Computed values

At the r²SCAN level, KCs2Cl3 (P-3m1) shows a me* of 0.43 m0. At the PET-OMAD-S (machine-learned potential) level, Ba2As (Fm-3m) shows a heat of formation of -0.85 eV/atom. According to SOGGA11, PdRhAs (P4/nmm) has a C33 of 275.9 GPa, a C44 of 28.27 GPa, a VRH Poisson's ratio of 0.360, a longitudinal acoustic velocity (polycrystalline average) of 4.606 km/s, a transverse sound velocity vt of the polycrystalline aggregate of 2.152 km/s and an elastic Debye temperature θD of 286.9 K. At the PET-MAD-S 1.6 (machine-learned potential) level, SnPd2Li (Fm-3m) (remark: without LO-TO splitting) shows a top zone-centre optical mode of 348 cm^-1. According to PET-OMat-S (machine-learned potential), HgCd3Mg2S6 (P3m1) (remark: without LO-TO splitting) has a top zone-centre optical mode of 359 cm^-1. At the r²SCAN level, CaCu2Sn2 (C2/m) shows a shortest bond length from Ca to its first coordination sphere of 3.103 Å and a distance from calcium to the furthest atom in its first coordination sphere of 3.820 Å. According to HSE, Mo2Si (P-62m) has a calculated energy band gap of 0.00 eV. At the PET-OMAD-S (machine-learned potential) level, antiperovskite Sr3PbO (Pm-3m) (+2% biaxial strain in the (110) plane) (remark: without LO-TO splitting) shows a top zone-centre optical mode of 237 cm^-1. According to GGA-PBEsol, SiRu2O6 (P-31m) has a calculated energy band gap of 0.00 eV. According to GGA-PBEsol, Ta8Si3C (P-3m1) has an average volume per atom of 16.4 Å^3/atom. At the GGA-PBEsol level, B20 cobalt monosilicide shows a B0 of 242 GPa. Experiment gives it a bulk modulus of 207 GPa. At the HSE12 level, SnCaSr2Te2Se2 (P2/m) (+2.4% [001]/[010] shear strain) shows a calculated energy band gap of 2.48 eV. According to AM05, CaF2 (Fm-3m) (+3.38% shear strain between [110] and [001]) has a minimum optical phonon frequency ω_min at the Γ point (imaginary modes negative) of 236.7 cm^-1. According to r²SCAN, tetragonal SrHfO3 (I4/mcm) (+1.5% biaxial strain in the (110) plane, other dimensions held) has a calculated energy band gap of 4.57 eV. As measured, unstrained SrHfO3 (cubic perovskite, Pm-3m) has a band gap of 6.1 eV. At the PET-OMAD-S (machine-learned potential) level, Bi2CdMgK2 (P-4m2) shows an average volume per atom of 32.7 Å^3/atom. At the HSE level, InAs (indium monoarsenide) (P4/nmm) shows a calculated energy band gap of 0.00 eV. In experiments on InAs (phase not stated), the band gap is 0.36 eV (direct, approximate value). At the GGA-PBEsol level, Mg4SeTe3 (I-42m) (+1.6% equibiaxial strain in (001), other strain components zero) (remark: without LO-TO splitting) shows a top zone-centre optical mode of 278 cm^-1. According to r²SCAN, Al2PtMo (P4/mmm) (-3% equibiaxial strain in (001)) has a (001) out-of-plane strain of 5.083 %. According to TM, Ba2AuCu (R3m) (-2.4% uniaxial strain along [1-100]) has a DOS near EF (about ±0.2 eV) of 0.713 states/eV per atom and a ⟨vF⟩ of 3.328 10⁵ m/s. At the r2SCAN+SOC level, CuRhMo3Ti3 (R3) shows an average volume per atom of 15.0 Å^3/atom. According to DFT-LDA, Zr3Te2Se (R32) has a heat of formation of -1.14 eV/atom. At the vdW-DF3-opt2 level, alpha-carbon monoxide (P = 1.5 GPa) (remark: without LO-TO splitting) shows a top zone-centre optical mode of 2119 cm^-1. Experiment gives CO (P213) at ambient pressure a highest zone-centre phonon of 2139 cm⁻¹ (Raman scattering). At the r²SCAN level, NaGeP (P3m1) shows a heat of formation of -0.35 eV/atom. According to optB86b-vdW, HfScGe4 (Pm) has a DOS near EF (about ±0.4 eV) of 0.313 states/eV per atom. According to AM05, NiW2 (Cmmm) has a calculated energy band gap of 0.00 eV. At the MACE-MPA-0 (machine-learned potential) level, AgV3 (Pm-3n) shows an average volume per atom of 14.6 Å^3/atom. At the r²SCAN level, TiMo2Si3 (Amm2) (-0.75% [010] uniaxial strain) shows a minimum optical phonon frequency ω_min at the Γ point (imaginary modes negative) of 113.0 cm^-1. At the DFT-LDA level, Pt3Ta (Fmmm) shows a DOS near EF (about ±0.4 eV) of 0.446 states/eV per atom. At the TM level, Ni2WTi3 (P4/mmm) (in the Ti3WIr2 lattice) shows a DOS near EF (about ±0.2 eV) of 1.198 states/eV per atom. At the HSE level, LiAlS2 (lithium aluminum disulfide) (P3m1) shows a calculated density of 2.380 g/cm^3, an average nearest-neighbor distance ⟨dNN⟩ of 2.389 Å, an a-axis length of 3.517 Å, a unit-cell parameter c of 6.388 Å and a ⟨dNN⟩ (Li site, 4-fold coordination) of 2.425 Å. According to PET-OMat-S (machine-learned potential), SrAg4As2 (R-3m) has a minimum optical phonon frequency ω_min at the Γ point (imaginary modes negative) of 44.90 cm^-1. According to r²SCAN, Cu2HfSc2 (P-3m1) (in the Sc2HfIr2 lattice) has an average nearest-neighbor distance ⟨dNN⟩ of 2.718 Å and a ⟨dNN⟩ (Cu site, 11-fold coordination) of 2.850 Å.